Computed values

Formula; Space group; System; Theory; Remark; Highest optical phonon frequency at Γ [1/cm]; lab value
C6NbTa5; P-3m1, no. 164; -; PET-OMAD-S (machine-learned potential); without LO-TO splitting; 696; -
MgGeN2; P3m1; +1% biaxial strain in the (0001) plane; PET-MAD-S 1.6 (machine-learned potential); without LO-TO splitting; 839; -
ordered Si0.5Sn0.5; P63mc, no. 186; under biaxial strain of +0.5% in the (0001) plane; optB88-vdW; without LO-TO splitting; 336; -
O6Si2Sn; C222, no. 21; lattice fixed to that of TiSi2O6; DFT-PBE; without LO-TO splitting; 1193; -
Sc3AlN4; Cmmm; -1% uniaxial strain along [001]; DFT-PBEsol; without LO-TO splitting; 697; -
trigonal Te; P3121; +3% uniaxial strain along [1-100]; PBE+D3; without LO-TO splitting; 132; unstrained Te (P3221): highest zone-centre phonon = 142 cm⁻¹ (Raman)
CN2Nb2W; Immm, no. 71; -; MACE-MPA-0 (machine-learned potential); without LO-TO splitting; 582; -
wurtzite InP; -; -; PET-OMAD-S (machine-learned potential); without LO-TO splitting; 321; InP (zinc blende (B3), F-43m): highest zone-centre phonon = 306.9 cm⁻¹ (confocal micro-Raman)
O2Sn; P42/nmc, no. 137; -; DFT-PBE; without LO-TO splitting; 682; O2Sn (rutile, P42/mnm): highest zone-centre phonon = 777 cm⁻¹ (single crystal, B2g mode)
TaTi; Cmmm, no. 65; +3% biaxial strain parallel to (001), zero out-of-plane strain; SevenNet-0 (machine-learned potential); without LO-TO splitting; 120; -
HfMg2O6Zr; Fm-3m, no. 225; -; SevenNet-0 (machine-learned potential); without LO-TO splitting; 921; -
BSc3Sn; Pm-3m, no. 221; +2% [111] uniaxial strain; DFT-PBE; without LO-TO splitting; 466; -
AlO3Sc; R3, no. 146; -; SevenNet-0 (machine-learned potential); without LO-TO splitting; 686; -
GaPSc; P-62m, no. 189; -; PET-OMat-S (machine-learned potential); without LO-TO splitting; 262; -
Cl6LuY; -; 2D sheet; DFT-PBEsol; without LO-TO splitting; 293; -
AuPd2; Immm, no. 71; sheared by +4.5% between the [100] and [010] axes; DFT-PBEsol; without LO-TO splitting; 189; -